## MnFe2Pt2Ni5 (P4/mmm)
BEEF-vdW results
density of states within about 0.2 eV of the Fermi level: 1.172 states/eV per atom
spin polarisation near the Fermi level: -49.96 %
largest spin moment on one atom: 3.525 μB

## MnPt14Sn (P4/mmm)
MACE-MPA-0 (machine-learned potential) results
elastic constant C44: 71.01 GPa
Poisson's ratio (Hill average): 0.384
longitudinal speed of sound in a polycrystal: 4.020 km/s
transverse speed of sound in a polycrystal: 1.746 km/s
elastic Debye temperature: 234.0 K

## tetragonal Co₃Si₅W (#119)
LDA results
formation energy: -0.51 eV per atom

## tetragonal V₄W (#87), +2% equibiaxial strain in (001)
r²SCAN results
strain normal to the (001) plane: -1.917 %

## monoclinic C₆H₁₆I₂N₂Pd (#15)
r2SCAN+rVV10 results
lattice constant a: 7.849 Å
lattice constant b: 14.73 Å
lattice constant c: 10.39 Å
density: 2.753 g/cm³
mean distance to the nearest neighbour: 1.271 Å
β of the conventional cell: 106.9 °
observed: a = 7.927, b = 14.691, c = 10.531 Å (single crystal, 100 K, single-crystal X-ray diffraction, on the paper's own axes)

## tetragonal CSe₂ (#136), 1 GPa
SOGGA results
remark: doubtful
electron effective mass: 0.87 electron masses

## rhombohedral ordered Mg₀.₄Hg₀.₂Zn₀.₄Te (#160)
MACE-MPA-0 (machine-learned potential) results
shear modulus (Hill average): 15.11 GPa
Young's modulus (Hill average): 39.91 GPa
elastic constant C11: 61.54 GPa
elastic constant C12: 27.80 GPa
elastic constant C13: 21.91 GPa
elastic constant C33: 67.97 GPa

## 2H-NbSe₂, +3% axial strain in the [11̄00] direction
HISS results
density of states within about 0.2 eV of the Fermi level: 0.766 states/eV per atom